Calculated properties

crystal  symmetry  case  lab value  theory  remark  result
hexagonal MoSeTe  P6<sub>3</sub>mc  -  -  DFT-LDA  -  reciprocal of the direction-averaged inverse hole effective mass 0.997 m_e
Sb3InO4Se2  Amm2  at 8 GPa  -  DFT (PBE)  -  mean density of states in a window of roughly ±0.2 eV centred on E<sub>F</sub> 0.072 states/eV per atom
hexagonal Ca<sub>2</sub>EuNi<sub>6</sub>Zn<sub>9</sub>  P6/mmm  -  -  PBE+U  -  unit-cell edge length a 9.084 Å; unit cell dimension c 4.054 Å
monoclinic Cd<sub>2</sub>ZnTe<sub>3</sub>  Cc  -  -  DFT (PBEsol)  -  volume 32 A^3/atom
NaLaTi2O6  Fm-3m  on the lattice of NaLaHf2O6  -  revPBE  -  computed lowest direct band-gap energy E<sub>dir</sub> 1.595 eV
monoclinic ordered GaAl<sub>0.5</sub>In<sub>0.5</sub>Se<sub>3</sub>  Cm  -  -  SevenNet-l3i5 (machine-learned potential)  -  formation energy -0.6 eV/atom
anatase-type SnO<sub>2</sub>  I4<sub>1</sub>/amd  in the ZrO<sub>2</sub> lattice  unstrained SnO2 (P42/mnm): highest zone-centre phonon 781 cm⁻¹ (Raman)  MACE-MPA-0 (machine-learned potential)  without LO-TO splitting  highest phonon wavenumber at q = 0 (without LO–TO splitting) 562 cm⁻¹
HfZr2TiN4  C2  -  -  PW91  -  mean density of states in a window of roughly ±0.4 eV centred on E<sub>F</sub> 0.321 states/eV per atom
monoclinic Ag<sub>2</sub>CuSn  Pm  ε<sub>biax</sub> = -1.2% in the (001) plane  -  r2SCAN meta-GGA  doubtful  elastic strain energy 1.250 meV/atom
tetragonal Ti<sub>2</sub>Ta<sub>2</sub>Co<sub>5</sub>Ni  P4mm  ε_[001] = +2%, uniaxial  -  DFT (PBEsol)  -  unit-cell edge length a 2.988 Å; unit cell dimension c 14.27 Å; crystallographic density D<sub>x</sub> 10.57 g/cm³; mean nearest-neighbor separation 2.523 Å; shortest Ni–neighbor distance in the first coordination shell 2.453 Å; distance from Ni to its farthest first-shell neighbor 2.586 Å
orthorhombic CoAuInBi  Pmn2<sub>1</sub>  strained +4.5% in shear between [001] and [010]  -  MS2  -  mean density of states in a window of roughly ±0.2 eV centred on E<sub>F</sub> 0.528 states/eV per atom
monoclinic Ti<sub>2</sub>TaVC<sub>4</sub>  C2/m  ε<sub>biax</sub> = -3% in the (001) plane  -  DFT (PBEsol)  -  mean density of states in a window of roughly ±0.2 eV centred on E<sub>F</sub> 0.348 states/eV per atom; average in-plane stress (σ<sub>xx</sub> + σ<sub>yy</sub>)/2 (tensile > 0) -22.52 GPa
rhombohedral GeSe  -  -  c = 10.01 Å (powder XRD); GeSe (Pnma): density 5.6 g/cm³  DFT-LDA  -  crystallographic density D<sub>x</sub> 5.889 g/cm³; mean nearest-neighbor separation 2.648 Å; unit-cell edge length a 3.892 Å; unit cell dimension c 9.779 Å; average of the 3 shortest interatomic distances from the Se site 2.648 Å
orthorhombic RbNa<sub>2</sub>FeO<sub>3</sub>  Pnma  -  -  r2SCAN meta-GGA  -  computed E<sub>g</sub> sampled on the k-grid (possibly larger than the full-zone gap, set to 0 when less than 0.1 eV) 2.50 eV
Sn2SSe3  P3m1  -  -  B3LYP  -  computed band-gap energy 1.6 eV
trigonal Hf<sub>3</sub>W<sub>3</sub>CN<sub>5</sub>  P3m1  -  -  PET-OMat-S (machine-learned potential)  without LO-TO splitting  highest phonon wavenumber at q = 0 (without LO–TO splitting) 710 cm⁻¹
fcc Ti  -  -  Ti (fcc, Fm-3m): a = 4.02 Å (film, nanostructure, nanocrystalline, initial growth stage, ion-beam sputtered); Ti (hcp, P63/mmc): density 4.49 g/cm³  DFT (PBEsol)  -  unit-cell edge length a 4.051 Å; crystallographic density D<sub>x</sub> 4.781 g/cm³; mean nearest-neighbor separation 2.865 Å
YAH (YAlO<sub>3</sub>)  -  -  YAlO3 (perovskite, Pnma): formation enthalpy -1813.4 kJ/mol, or -3.7589 eV/atom (298 K)  DFT (PBEsol)  -  formation energy -3.4 eV/atom
trigonal ZrSe<sub>2</sub>  P-3m1  -  -  GFN1-xTB (tight binding)  doubtful: it relaxed to a cell whose proportions differ from the given one's by over 8%  volume 24 A^3/atom
orthorhombic YHf<sub>2</sub>Nb  Pmm2  -  -  DFT (PBE)  without LO-TO splitting  highest phonon wavenumber at q = 0 (without LO–TO splitting) 160 cm⁻¹
trigonal Sn<sub>3</sub>N<sub>4</sub>  P31c  -  Sn3N4 (γ, spinel, Fd-3m): band gap 1.6 eV (direct, approximate)  r2SCAN meta-GGA  -  computed lowest direct band-gap energy E<sub>dir</sub> 0.750 eV
rhombohedral Cd<sub>2</sub>TiSnO<sub>6</sub>  R3  ε<sub>biax</sub> = -1% in the (0001) plane  -  DFT-LDA  -  computed lowest direct band-gap energy E<sub>dir</sub> 2.298 eV
hexagonal InTe  P-6m2  -  InTe (tetragonal, I4/mcm): density 6.29 g/cm³  PBE+D3(BJ)  -  crystallographic density D<sub>x</sub> 5.722 g/cm³; mean nearest-neighbor separation 2.824 Å; unit-cell edge length a 4.323 Å; unit cell dimension c 17.39 Å; average of the 3 shortest interatomic distances from the Te site 2.860 Å
D022 TaGa<sub>3</sub>  -  -  -  DFT (PBEsol)  -  mean density of states in a window of roughly ±0.2 eV centred on E<sub>F</sub> 0.192 states/eV per atom